Calculated properties

Measurements on unstrained URe2 (Cmcm) find a volume of 18.12 Å³/atom (diffraction). When URe2 (space group Cmcm) (+2% biaxial strain in the (001) plane) is calculated with MACE-MPA-0 (machine-learned potential), the atomic volume is 18.5 Å3/atom.
When YVO4 (I41/amd) at ambient pressure is measured, the volume is 13.28 Å³/atom (diffraction). When scheelite-type YVO4 (at 1.5 GPa) is calculated with CHGNet 0.3.0 (machine-learned potential), the atomic volume is 12.2 Å3/atom.
We ran MACE-MPA-0 (machine-learned potential) on LiTiPb2O6 (space group I4/m, no. 87) and found that its atomic volume is 12.4 Å3/atom.
Experiment gives C18H16O4S2 (P21/c) a volume of 10.39 Å³/atom (293 K, diffraction). When C18H16O4S2 (space group P21/c, no. 14) is calculated with HSE06+D3, the atomic volume is 10.1 Å3/atom.
We ran r²SCAN on Mg3Sc2Co2 (space group C2/m, no. 12) (-0.8% uniaxial strain along [001]) and found that its atomic volume is 18.3 Å3/atom.
We ran MACE-MPA-0 (machine-learned potential) on Hf9Co11 (space group I4/m, no. 87) and found that its atomic volume is 15.0 Å3/atom.
We ran vdW-DF-cx on BaLaAlO4 (space group I4mm) and found that its atomic volume is 13.5 Å3/atom.
We ran rev-vdW-DF2 on VSb3Te8 (space group R-3m, no. 166) and found that its atomic volume is 31.4 Å3/atom.
In the lab, WSe2 (P63/mmc) at ambient pressure shows a volume of 20.26 Å³/atom (diffraction). When WSe2 (space group P-6m2) (at 8 GPa) is calculated with HSE06+D3, the atomic volume is 19.5 Å3/atom.
We ran GGA-PBEsol on RuIrNi3Al5 (space group P4mm, no. 99) (+2% biaxial strain in the (001) plane) and found that its atomic volume is 12.6 Å3/atom.
We ran LAK on MnNi3S4 (space group P-43m) and found that its atomic volume is 17.6 Å3/atom.
We ran GGA-PBEsol on Zr3Pd4In2 (space group P-3m1, no. 164) (at 9 GPa) and found that its atomic volume is 16.9 Å3/atom.
We ran GGA-PBEsol on CsKMoOF5 (space group Imm2, no. 44) (+1% biaxial strain in the (010) plane) and found that its atomic volume is 19.6 Å3/atom.
In experiments on SiC (R3m), the volume is 10.35 Å³/atom (diffraction). We ran r²SCAN on SiC (space group P-4m2, no. 115) and found that its atomic volume is 10.6 Å3/atom.
We ran SevenNet-0 (machine-learned potential) on SmNi2Sb2 (space group I4/mmm) (remark: not the ground state) and found that its atomic volume is 20.1 Å3/atom.
We ran r²SCAN on MgPbSnTe3 (space group P3m1, no. 156) (+3% uniaxial strain along [0001]) and found that its atomic volume is 31.6 Å3/atom.